Relaxed structures from a DFT study of interstitial K in As2Se3 (C2/m)

They can include metastable forms and reference structures, such as a clean host or a free molecule. Learned potentials proposed many of the starting structures, and made any amorphous part.

A periodic cell (As20KSe30, charge +1), relaxed in r2SCAN+rVV10 with forces of up to 0.15 eV/Å left:
51
Lattice="-0.8078 0 9.4708 6.8407 -9.333 0.0162 6.8407 9.333 0.0162" pbc="T T T"
K 6.844 -3.733 0.022
Se 11.934 0.099 0.334
Se 5.092 1.77 0.317
Se 4.741 -5.714 0.385
Se 4.743 -1.749 0.385
Se 5.177 5.6 0.401
As 2.477 -1.817 1.318
As 9.594 0.013 1.33
As 2.751 1.853 1.315
As 9.316 3.686 1.333
As 9.813 -3.733 1.438
Se 7.093 -7.336 2.733
Se 7.097 -0.131 2.731
Se 6.906 3.68 2.772
Se 6.906 7.519 2.772
Se 7.121 -3.732 3.007
Se 3.293 -3.734 3.135
Se 10.39 -1.885 3.245
Se 3.326 -0.055 3.212
Se 10.166 1.919 3.226
Se 3.548 3.751 3.226
As 1.086 0.049 4.058
As 7.926 1.816 4.075
As 7.922 5.599 4.077
As 8.164 -5.62 4.208
As 8.165 -1.846 4.209
As 4.707 -5.62 5.299
As 4.709 -1.847 5.3
As 11.791 0.05 5.446
As 4.955 1.817 5.432
As 4.954 5.6 5.431
Se 2.482 -1.882 6.26
Se 9.552 -0.055 6.296
Se 2.714 1.921 6.278
Se 9.323 3.748 6.278
Se 9.583 -3.731 6.371
Se 5.746 -3.734 6.508
Se 5.975 3.68 6.733
Se 5.972 7.518 6.731
Se 5.78 -7.336 6.773
Se 5.78 -0.131 6.775
As 3.064 -3.735 8.069
As 10.397 -1.818 8.188
As 3.28 0.011 8.174
As 10.124 1.852 8.19
As 3.559 3.683 8.169
Se 8.134 -5.722 9.115
Se 8.132 -1.748 9.115
Se 7.696 5.599 9.111
Se 0.939 0.094 9.172
Se 7.783 1.77 9.189

A periodic cell (As20KSe30, charge -1), relaxed in r2SCAN+rVV10:
51
Lattice="-0.8078 0 9.4708 6.8407 -9.333 0.0162 6.8407 9.333 0.0162" pbc="T T T"
Se 5.052 -5.594 0.133
Se 4.914 -1.942 0.318
Se 5.107 1.796 0.283
Se 11.822 0.145 0.377
Se 5.135 5.603 0.372
As 9.424 3.877 1.15
As 2.659 -1.985 1.203
As 9.667 -3.69 1.338
As 2.8 1.727 1.284
As 9.416 0.067 1.525
Se 7.112 -7.563 2.493
Se 7.073 -3.801 2.455
Se 6.98 -0.225 2.538
Se 7.069 3.831 2.719
Se 6.978 7.555 2.788
Se 3.413 -3.691 3.09
Se 3.505 3.723 3.12
Se 3.486 -0.022 3.169
Se 10.209 -1.88 3.294
Se 10.251 1.891 3.324
As 8.042 -5.664 3.699
As 7.856 -1.945 3.937
As 8.03 5.694 4.045
As 1.254 -0.002 4.065
As 8.039 2.057 4.176
As 4.833 -1.637 5.265
As 11.424 -0.068 5.3
As 4.845 2.07 5.298
As 5.013 5.658 5.453
As 4.287 -5.623 5.647
Se 2.586 -1.79 6.114
Se 8.847 3.499 6.13
Se 9.648 -3.616 6.33
Se 2.675 1.888 6.283
Se 9.257 -0.143 6.372
K 7.237 -5.364 6.516
Se 5.83 0.222 6.537
Se 5.406 -7.611 6.749
Se 5.877 7.574 6.701
Se 5.84 3.769 6.842
Se 5.903 -2.805 7.146
As 3.817 -3.945 7.761
As 3.4 -0.089 8.145
As 10.247 -1.828 8.248
As 3.448 3.722 8.247
As 9.989 1.732 8.258
Se 1.083 0.039 9.028
Se 7.786 5.58 9.137
Se 7.961 -5.604 9.337
Se 7.981 -1.861 9.261
Se 7.671 1.813 9.314

A periodic cell (As20KSe30, charge -1), relaxed in r2SCAN+rVV10 with forces of up to 0.12 eV/Å left:
51
Lattice="-0.8078 0 9.4708 6.8407 -9.333 0.0162 6.8407 9.333 0.0162" pbc="T T T"
Se 5.351 -1.842 0.068
Se 5.144 -5.765 0.327
Se 5.124 2.046 0.303
Se 4.95 5.559 0.282
Se 11.677 -0.086 0.574
As 3.096 -1.854 1.199
As 2.904 1.889 1.292
As 9.746 3.731 1.26
As 9.124 -3.795 1.395
As 9.239 0.056 1.54
Se 6.898 -4.352 2.504
Se 6.81 0.759 2.544
Se 7.674 7.546 2.754
Se 7.247 -7.687 2.934
Se 7.242 4.047 2.896
K 4.844 6.921 2.928
As 6.676 -1.779 3.046
Se 3.832 -3.791 3.333
Se 10.25 1.795 3.266
Se 3.468 3.802 3.266
Se 3.821 0.099 3.378
Se 8.952 -1.745 3.638
As 8.085 -5.725 4.171
As 8.012 2.071 4.184
As 8.428 5.709 4.225
As 1.57 0.002 4.292
As 5.013 -1.853 5.073
As 4.843 1.912 5.329
As 4.905 -5.659 5.369
As 11.557 -0.082 5.617
As 4.824 5.635 5.745
Se 2.602 1.871 6.268
Se 9.523 3.696 6.346
Se 9.373 -3.716 6.393
Se 9.311 0.033 6.437
Se 2.458 -1.878 6.54
Se 5.905 -3.779 6.578
Se 5.869 0.058 6.574
Se 5.837 -7.619 6.817
Se 5.811 3.786 6.955
Se 5.709 7.522 7.093
As 3.55 -3.65 7.981
As 3.5 -0.087 7.957
As 10.17 1.801 8.216
As 3.336 3.772 8.178
As 10.062 -1.878 8.423
Se 7.825 -5.726 9.216
Se 7.866 2.001 9.178
Se 7.683 -1.904 9.284
Se 1.242 -0.043 9.267
Se 8.108 5.676 9.271

A periodic cell (As20KSe30, charge +1), relaxed in HSE06:
51
Lattice="-0.8078 0 9.4708 6.8407 -9.333 0.0162 6.8407 9.333 0.0162" pbc="T T T"
K 6.845 -3.734 0.022
Se 11.89 0.052 0.298
Se 5.05 1.817 0.278
Se 4.801 -5.798 0.441
Se 4.803 -1.664 0.442
Se 5.099 5.601 0.392
As 2.703 1.845 1.241
As 9.542 0.023 1.256
As 2.569 -1.822 1.361
As 9.409 3.693 1.375
As 9.832 -3.731 1.557
Se 7.093 -7.352 2.748
Se 7.095 -0.112 2.751
Se 6.935 3.717 2.795
Se 6.936 7.483 2.793
Se 7.106 -3.732 3.06
Se 3.346 -3.734 3.161
Se 10.369 -1.911 3.217
Se 3.529 3.78 3.201
Se 3.295 -0.062 3.26
Se 10.137 1.925 3.273
As 1.066 0.041 4.057
As 7.91 1.827 4.076
As 7.955 5.599 4.084
As 8.159 -5.63 4.206
As 8.159 -1.836 4.208
As 4.715 -5.628 5.302
As 4.715 -1.841 5.304
As 11.809 0.041 5.448
As 4.97 1.827 5.432
As 4.92 5.599 5.425
Se 9.58 -0.059 6.247
Se 2.741 1.927 6.229
Se 9.528 -3.732 6.346
Se 2.504 -1.911 6.289
Se 9.345 3.777 6.304
Se 5.77 -3.735 6.454
Se 5.943 3.717 6.712
Se 5.942 7.482 6.711
Se 5.781 -7.353 6.758
Se 5.779 -0.114 6.758
As 3.046 -3.736 7.953
As 10.306 -1.827 8.146
As 3.464 3.689 8.128
As 3.33 0.018 8.244
As 10.172 1.844 8.261
Se 8.071 -5.808 9.058
Se 8.072 -1.664 9.058
Se 7.774 5.599 9.115
Se 0.983 0.047 9.21
Se 7.824 1.817 9.225

A periodic cell (As20KSe30, charge -1), relaxed in HSE06:
51
Lattice="-0.8078 0 9.4708 6.8407 -9.333 0.0162 6.8407 9.333 0.0162" pbc="T T T"
Se 5.068 -5.583 0.087
Se 4.875 -1.954 0.288
Se 5.102 1.797 0.278
Se 11.824 0.148 0.366
Se 5.124 5.596 0.371
As 2.67 -2.021 1.208
As 9.471 3.866 1.164
As 9.681 -3.708 1.331
As 2.819 1.71 1.283
As 9.37 0.064 1.549
Se 7.096 -3.819 2.435
Se 7.143 -7.569 2.476
Se 7.004 -0.254 2.513
Se 7.117 3.888 2.726
Se 7.008 7.577 2.815
Se 3.419 -3.647 3.099
Se 3.496 3.718 3.113
Se 3.483 -0.005 3.158
Se 10.184 -1.893 3.301
Se 10.206 1.862 3.33
As 8.052 -5.678 3.677
As 7.856 -1.981 3.912
As 1.276 0.03 4.069
As 8.047 5.738 4.053
As 8.023 2.111 4.183
As 4.828 -1.6 5.291
As 11.415 -0.094 5.325
As 4.823 2.077 5.307
As 4.974 5.664 5.438
As 4.269 -5.663 5.65
Se 2.585 -1.739 6.101
Se 8.828 3.477 6.114
Se 9.639 -3.601 6.348
Se 2.676 1.909 6.296
Se 9.271 -0.158 6.404
K 7.234 -5.341 6.498
Se 5.834 0.251 6.528
Se 5.385 -7.612 6.744
Se 5.872 7.567 6.664
Se 5.831 3.791 6.792
Se 5.848 -2.808 7.149
As 3.799 -3.998 7.71
As 3.387 -0.105 8.159
As 10.239 -1.828 8.257
As 9.996 1.7 8.29
As 3.45 3.714 8.274
Se 1.111 0.041 9.035
Se 7.779 5.555 9.191
Se 7.997 -5.602 9.334
Se 8.011 -1.874 9.264
Se 7.687 1.83 9.37

A periodic cell (As20KSe30, net moment 1 μB), relaxed in HSE06:
51
Lattice="-0.8078 0 9.4708 6.8407 -9.333 0.0162 6.8407 9.333 0.0162" pbc="T T T"
K 6.843 -3.733 0.02
Se 11.875 0.046 0.326
Se 5.035 1.823 0.308
Se 5.091 5.6 0.388
Se 4.802 -5.791 0.49
Se 4.803 -1.671 0.489
As 9.542 0.004 1.241
As 2.705 1.864 1.228
As 2.552 -1.82 1.387
As 9.394 3.69 1.407
As 9.813 -3.731 1.521
Se 7.064 -7.319 2.714
Se 7.063 -0.148 2.716
Se 6.915 3.715 2.773
Se 6.915 7.482 2.771
Se 7.076 -3.732 3.049
Se 3.288 -3.734 3.151
Se 10.34 -1.902 3.198
Se 3.498 3.769 3.181
Se 3.248 -0.052 3.255
Se 10.087 1.916 3.269
As 1.004 0.071 4.012
As 7.843 1.799 4.029
As 7.878 5.602 4.043
As 8.118 -5.643 4.161
As 8.12 -1.823 4.162
As 4.756 -5.643 5.346
As 4.757 -1.825 5.347
As 11.876 0.068 5.494
As 5.032 1.796 5.478
As 4.998 5.597 5.464
Se 2.788 1.918 6.233
Se 2.536 -1.903 6.309
Se 9.631 -0.05 6.251
Se 9.376 3.768 6.324
Se 9.587 -3.732 6.354
Se 5.798 -3.735 6.461
Se 5.961 3.717 6.735
Se 5.961 7.483 6.733
Se 5.812 -7.318 6.792
Se 5.811 -0.148 6.793
As 3.062 -3.736 7.988
As 10.321 -1.823 8.115
As 3.481 3.687 8.103
As 3.328 0.001 8.259
As 10.172 1.863 8.279
Se 8.071 -5.798 9.014
Se 8.072 -1.674 9.012
Se 7.782 5.599 9.119
Se 0.998 0.042 9.181
Se 7.84 1.822 9.196

A periodic cell (As20KSe30, charge -1), relaxed in HSE06:
51
Lattice="-0.8078 0 9.4708 6.8407 -9.333 0.0162 6.8407 9.333 0.0162" pbc="T T T"
Se 5.369 -1.907 0.048
Se 5.214 2.065 0.173
Se 5.069 5.534 0.156
Se 5.094 -5.68 0.34
Se 11.548 -0.186 0.765
As 3.093 -1.867 1.1
As 2.982 1.841 1.137
As 9.696 3.821 1.184
As 9.062 -3.925 1.33
As 9.306 0.089 1.669
Se 6.998 -4.311 2.576
Se 6.649 0.9 2.689
Se 7.647 7.563 2.815
K 4.803 6.683 2.86
Se 7.322 -7.725 2.954
As 6.703 -1.557 3.043
Se 7.213 4.07 2.971
Se 10.174 1.81 3.244
Se 3.824 -3.784 3.336
Se 3.526 3.699 3.415
Se 3.775 0.006 3.545
Se 8.984 -1.554 3.634
As 8.118 -5.77 4.18
As 8.461 5.742 4.218
As 7.981 2.13 4.259
As 1.472 -0.039 4.4
As 5.016 -1.766 5.039
As 4.674 1.877 5.124
As 5.015 -5.679 5.404
As 11.437 -0.1 5.617
As 4.834 5.746 5.752
Se 2.578 1.81 6.301
Se 9.629 3.654 6.331
Se 9.405 -3.633 6.378
Se 2.551 -1.9 6.521
Se 5.838 0.045 6.53
Se 9.225 0.091 6.525
Se 5.802 -7.678 6.744
Se 5.917 -3.878 6.72
Se 5.752 3.837 6.883
Se 5.661 7.615 7.112
As 3.594 -0.11 7.825
As 3.696 -3.669 7.988
As 3.517 3.782 8.093
As 10.08 1.872 8.159
As 10.011 -1.956 8.473
Se 7.866 2.134 9.106
Se 1.276 -0.025 9.212
Se 7.857 -5.832 9.253
Se 7.653 -2.13 9.312
Se 8.08 5.748 9.26

A periodic cell (As20KSe30, charge +1), relaxed in DD-RSH-CAM with forces of up to 0.13 eV/Å left:
51
Lattice="-0.8078 0 9.4708 6.8407 -9.333 0.0162 6.8407 9.333 0.0162" pbc="T T T"
K 6.844 -3.733 0.022
Se 11.918 0.084 0.3
Se 5.077 1.784 0.282
Se 4.75 -5.742 0.385
Se 4.752 -1.721 0.386
Se 5.144 5.6 0.382
As 2.511 -1.819 1.338
As 9.585 0.021 1.309
As 2.745 1.846 1.294
As 9.351 3.688 1.354
As 9.823 -3.732 1.489
Se 7.13 -7.34 2.749
Se 7.131 -0.127 2.75
Se 6.935 3.699 2.796
Se 6.935 7.501 2.795
Se 7.14 -3.732 3.026
Se 3.325 -3.734 3.154
Se 10.406 -1.892 3.233
Se 3.326 -0.061 3.234
Se 10.168 1.924 3.249
Se 3.565 3.758 3.216
As 1.093 0.043 4.067
As 7.935 1.822 4.084
As 7.95 5.599 4.098
As 8.192 -5.615 4.218
As 8.194 -1.851 4.22
As 4.68 -5.614 5.288
As 4.681 -1.853 5.288
As 11.783 0.044 5.437
As 4.945 1.822 5.423
As 4.927 5.6 5.409
Se 2.468 -1.891 6.272
Se 9.55 -0.06 6.272
Se 2.711 1.927 6.254
Se 9.308 3.757 6.288
Se 9.551 -3.731 6.353
Se 5.729 -3.734 6.487
Se 5.942 3.699 6.711
Se 5.942 7.501 6.709
Se 5.744 -7.34 6.756
Se 5.744 -0.127 6.758
As 3.052 -3.735 8.021
As 10.363 -1.821 8.168
As 3.288 0.017 8.193
As 10.13 1.845 8.21
As 3.523 3.685 8.151
Se 8.124 -5.75 9.116
Se 8.123 -1.72 9.114
Se 7.728 5.599 9.127
Se 0.956 0.08 9.207
Se 7.798 1.784 9.223

A periodic cell (As20KSe30, charge -1), relaxed in DD-RSH-CAM:
51
Lattice="-0.8078 0 9.4708 6.8407 -9.333 0.0162 6.8407 9.333 0.0162" pbc="T T T"
Se 5.047 -5.594 0.092
Se 4.901 -1.954 0.294
Se 5.104 1.796 0.264
Se 11.809 0.146 0.365
Se 5.126 5.6 0.358
As 2.67 -2.001 1.21
As 9.46 3.867 1.174
As 9.678 -3.696 1.338
As 2.815 1.723 1.284
As 9.399 0.062 1.532
Se 7.105 -3.801 2.442
Se 7.155 -7.576 2.486
Se 7.003 -0.234 2.522
Se 7.113 3.856 2.717
Se 7.004 7.562 2.809
Se 3.425 -3.663 3.109
Se 3.508 3.717 3.11
Se 3.495 -0.019 3.167
Se 10.203 -1.887 3.302
Se 10.231 1.872 3.341
As 8.057 -5.673 3.687
As 7.867 -1.957 3.93
As 1.281 0.004 4.075
As 8.046 5.709 4.056
As 8.028 2.078 4.181
As 4.815 -1.621 5.273
As 11.397 -0.081 5.31
As 4.829 2.074 5.292
As 4.992 5.66 5.436
As 4.266 -5.642 5.648
Se 2.569 -1.766 6.098
Se 8.827 3.49 6.121
Se 9.637 -3.603 6.34
Se 2.668 1.891 6.286
Se 9.248 -0.149 6.383
K 7.233 -5.342 6.538
Se 5.814 0.229 6.523
Se 5.373 -7.612 6.748
Se 5.858 7.572 6.672
Se 5.825 3.779 6.815
Se 5.862 -2.793 7.151
As 3.79 -3.956 7.736
As 3.395 -0.095 8.147
As 10.244 -1.825 8.245
As 9.987 1.722 8.263
As 3.453 3.722 8.256
Se 1.104 0.038 9.042
Se 7.794 5.564 9.176
Se 7.997 -1.868 9.268
Se 7.684 1.823 9.349
Se 7.989 -5.605 9.356

A periodic cell (As20KSe30, net moment 1 μB), relaxed in DD-RSH-CAM:
51
Lattice="-0.8078 0 9.4708 6.8407 -9.333 0.0162 6.8407 9.333 0.0162" pbc="T T T"
K 6.843 -3.733 0.02
Se 11.895 0.056 0.312
Se 5.055 1.813 0.295
Se 5.114 5.6 0.371
Se 4.791 -5.779 0.459
Se 4.792 -1.684 0.457
As 9.556 0.001 1.266
As 2.718 1.867 1.253
As 2.534 -1.817 1.377
As 9.376 3.685 1.397
As 9.814 -3.731 1.501
Se 7.092 -7.302 2.713
Se 7.092 -0.166 2.715
Se 6.928 3.71 2.769
Se 6.928 7.487 2.768
Se 7.106 -3.732 3.045
Se 3.297 -3.734 3.162
Se 10.375 -1.903 3.196
Se 3.533 3.77 3.179
Se 3.267 -0.045 3.255
Se 10.106 1.909 3.269
As 1.017 0.078 4.017
As 7.855 1.791 4.034
As 7.885 5.602 4.054
As 8.157 -5.631 4.178
As 8.158 -1.835 4.179
As 4.717 -5.632 5.328
As 4.718 -1.837 5.328
As 11.863 0.075 5.488
As 5.019 1.788 5.473
As 4.992 5.597 5.452
Se 2.768 1.911 6.233
Se 9.579 -3.733 6.344
Se 2.501 -1.904 6.31
Se 9.611 -0.043 6.251
Se 9.341 3.769 6.326
Se 5.767 -3.735 6.464
Se 5.947 3.713 6.739
Se 5.948 7.488 6.737
Se 5.783 -7.301 6.793
Se 5.782 -0.165 6.794
As 3.06 -3.736 8.008
As 10.339 -1.818 8.126
As 3.499 3.683 8.113
As 3.315 -0.001 8.235
As 10.159 1.865 8.254
Se 8.082 -5.784 9.046
Se 8.083 -1.687 9.044
Se 7.76 5.599 9.135
Se 0.978 0.053 9.194
Se 7.82 1.811 9.21

A periodic cell (As20KSe30, charge -1), relaxed in DD-RSH-CAM:
51
Lattice="-0.8078 0 9.4708 6.8407 -9.333 0.0162 6.8407 9.333 0.0162" pbc="T T T"
Se 5.358 -1.872 0.049
Se 5.186 2.055 0.218
Se 5.053 5.542 0.155
Se 5.116 -5.706 0.329
Se 11.575 -0.128 0.666
As 3.085 -1.857 1.131
As 2.945 1.87 1.218
As 9.716 3.8 1.21
As 9.083 -3.859 1.358
As 9.269 0.098 1.645
Se 6.983 -4.319 2.57
Se 6.73 0.844 2.658
K 4.842 6.708 2.846
Se 7.666 7.556 2.781
Se 7.324 -7.688 2.945
Se 7.256 4.059 2.963
As 6.712 -1.665 3.055
Se 3.858 -3.765 3.339
Se 10.22 1.797 3.257
Se 3.546 3.725 3.371
Se 3.802 0.022 3.489
Se 8.996 -1.611 3.635
As 8.162 -5.754 4.21
As 8.474 5.743 4.227
As 8.016 2.106 4.258
As 1.512 -0.025 4.353
As 4.995 -1.811 5.049
As 4.732 1.86 5.171
As 4.952 -5.653 5.373
As 11.448 -0.086 5.585
As 4.787 5.685 5.726
Se 2.581 1.822 6.275
Se 9.578 3.679 6.339
Se 9.355 -3.679 6.38
Se 2.524 -1.885 6.531
Se 9.23 0.079 6.508
Se 5.828 0.051 6.556
Se 5.778 -7.663 6.748
Se 5.891 -3.835 6.663
Se 5.729 3.803 6.883
Se 5.624 7.584 7.071
As 3.575 -0.089 7.892
As 3.635 -3.662 7.98
As 3.441 3.772 8.127
As 10.117 1.825 8.217
As 10.019 -1.92 8.444
Se 1.266 -0.024 9.247
Se 7.871 2.092 9.16
Se 7.853 -5.789 9.262
Se 7.654 -2.053 9.323
Se 8.096 5.722 9.257
